{"formula": "NaLuBiI", "sg": "P4/mmm", "xc": "DFT (PBE)", "mass per unit volume [g cm⁻³]": 7.054, "average nearest-neighbor distance ⟨d_NN⟩ [Å]": 3.111, "lattice parameter a [Å]": 4.399, "lattice constant c [Å]": 6.493, "mean distance d_avg of the 6 nearest atoms from the Lu site [Å]": 3.156}
{"formula": "PbCdS2", "sg": "P3m1", "xc": "rev-vdW-DF2", "mass per unit volume [g cm⁻³]": 6.258, "average nearest-neighbor distance ⟨d_NN⟩ [Å]": 2.656, "lattice parameter a [Å]": 4.021, "lattice constant c [Å]": 14.54, "average first-shell bond length around the Cd site [Å]": 2.585}
{"formula": "ErS", "sg": "P63/mmc", "xc": "DFT (PBE)", "mass per unit volume [g cm⁻³]": 7.414, "average nearest-neighbor distance ⟨d_NN⟩ [Å]": 2.818, "lattice parameter a [Å]": 3.900, "lattice constant c [Å]": 6.779, "shortest Er nearest-neighbor distance [Å]": 2.818, "observed": "ErS (Fm-3m): density = 8.38 g/cm³"}
{"formula": "half-Heusler LaPtBi", "sg": "F-43m", "xc": "DFT (PBE)", "mass per unit volume [g cm⁻³]": 10.66, "average nearest-neighbor distance ⟨d_NN⟩ [Å]": 3.017, "lattice parameter a [Å]": 6.968, "mean distance d_avg of the 4 nearest atoms from the La site [Å]": 3.017, "observed": "a = 6.867 Å"}
{"formula": "InGaAl2P4", "sg": "Pm", "xc": "DFT (PBE)", "mass per unit volume [g cm⁻³]": 3.398, "average nearest-neighbor distance ⟨d_NN⟩ [Å]": 2.399, "lattice parameter a [Å]": 6.516, "lattice parameter b [Å]": 3.960, "lattice constant c [Å]": 6.862, "∠(a, c) of the conventional cell [deg]": 90.09}
{"formula": "PdCl2", "sg": "P42/mnm", "xc": "DFT (LDA)", "mass per unit volume [g cm⁻³]": 4.967, "average nearest-neighbor distance ⟨d_NN⟩ [Å]": 2.414, "lattice parameter a [Å]": 5.677, "lattice constant c [Å]": 3.679, "mean distance d_avg of the 6 nearest atoms from the Pd site [Å]": 2.426, "observed": "PdCl2 (rhombic, Pnnm): density = 4 g/cm³"}
{"formula": "SrGa2ZrO6", "sg": "R32", "xc": "DFT (PBEsol)", "mass per unit volume [g cm⁻³]": 6.209, "average nearest-neighbor distance ⟨d_NN⟩ [Å]": 2.012, "lattice parameter a [Å]": 5.427, "lattice constant c [Å]": 13.03, "mean distance d_avg of the 6 nearest atoms from the Ga site [Å]": 1.980}
{"formula": "Hg4Se3S", "sg": "P-43m", "case": "(001) in-plane biaxial strain of -1.2%", "xc": "DFT (PBEsol)", "mass per unit volume [g cm⁻³]": 7.961, "average nearest-neighbor distance ⟨d_NN⟩ [Å]": 2.595, "shortest bond length from S to its first coordination sphere [Å]": 2.562, "distance from S to its farthest first-shell neighbor [Å]": 2.562, "relative change in the (001) interplanar spacing [%]": 1.809}
{"formula": "CaGe2", "sg": "P63mc", "xc": "DFT (PBEsol)", "mass per unit volume [g cm⁻³]": 4.464, "average nearest-neighbor distance ⟨d_NN⟩ [Å]": 2.679, "lattice parameter a [Å]": 3.987, "lattice constant c [Å]": 10.01, "shortest Ca nearest-neighbor distance [Å]": 2.960}
{"formula": "fluorite-type Al2Cu", "sg": "Fm-3m", "case": "-2% biaxial strain in the (001) plane", "xc": "DFT (r2SCAN)", "mass per unit volume [g cm⁻³]": 4.245, "average nearest-neighbor distance ⟨d_NN⟩ [Å]": 2.463, "shortest bond length from Al to its first coordination sphere [Å]": 2.463, "distance from Al to its farthest first-shell neighbor [Å]": 2.463, "relative change in the (001) interplanar spacing [%]": 1.690, "observed": "unstrained Al2Cu (I4/mcm): density = 4.35 g/cm³"}
{"formula": "SnCSe4", "sg": "C2/m", "xc": "DFT (PBEsol)", "mass per unit volume [g cm⁻³]": 5.192, "average nearest-neighbor distance ⟨d_NN⟩ [Å]": 2.155, "lattice parameter a [Å]": 10.71, "lattice parameter b [Å]": 6.356, "lattice constant c [Å]": 8.512, "∠(a, c) of the conventional cell [deg]": 99.45}
{"formula": "Sr2ZrSnO6", "sg": "I4/m", "xc": "DFT (PBE)", "mass per unit volume [g cm⁻³]": 5.734, "average nearest-neighbor distance ⟨d_NN⟩ [Å]": 2.192, "lattice parameter a [Å]": 5.784, "lattice constant c [Å]": 8.330, "mean distance d_avg of the 6 nearest atoms from the Sn site [Å]": 2.082}
{"formula": "Pb2HfSnO6", "sg": "P4/mmm", "xc": "DFT (PBEsol)", "mass per unit volume [g cm⁻³]": 9.792, "average nearest-neighbor distance ⟨d_NN⟩ [Å]": 2.207, "lattice parameter a [Å]": 4.103, "lattice constant c [Å]": 8.133, "mean distance d_avg of the 6 nearest atoms from the Sn site [Å]": 2.042}
{"formula": "PdSi", "sg": "Pm-3m", "xc": "DFT (PBE)", "mass per unit volume [g cm⁻³]": 7.737, "average nearest-neighbor distance ⟨d_NN⟩ [Å]": 2.657, "lattice parameter a [Å]": 3.068, "shortest Pd nearest-neighbor distance [Å]": 2.657, "observed": "PdSi (Pnma): density = 7.69 g/cm³"}
{"formula": "hexagonal K3Bi", "sg": "P63/mmc", "xc": "DFT (PBE)", "mass per unit volume [g cm⁻³]": 2.921, "average nearest-neighbor distance ⟨d_NN⟩ [Å]": 3.626, "lattice parameter a [Å]": 6.224, "lattice constant c [Å]": 11.06, "mean distance d_avg of the 11 nearest atoms from the Bi site [Å]": 3.855, "observed": "density = 2.98 g/cm³, a = 6.191 Å (Na3As type, low-temperature phase, below 673 K)"}
{"formula": "SnS2", "sg": "P63/mmc", "xc": "PBE+D3(BJ)", "mass per unit volume [g cm⁻³]": 4.580, "average nearest-neighbor distance ⟨d_NN⟩ [Å]": 2.624, "lattice parameter a [Å]": 3.586, "lattice constant c [Å]": 11.90, "shortest Sn nearest-neighbor distance [Å]": 2.624, "observed": "SnS2 (hexagonal, P-3m1): density = 4.5 g/cm³"}